Simulation summary

At the HSE06 level, a lead dopant on an indium site (site 1 of 2) in monoclinic Ag2In2SiSe6 in Cc (1 in 8) shows a calculated largest energy gap near the Fermi level of 0.688 eV, a calculated energy gap between occupied and unoccupied states of 0.412 eV, a total spin moment per cell of 1 Bohr magnetons and a maximum local spin moment of 0.215 Bohr magnetons. As measured, undoped Ag2In2SiSe6 (Cc) has a band gap of 1.68 eV (300 K, optical absorption edge).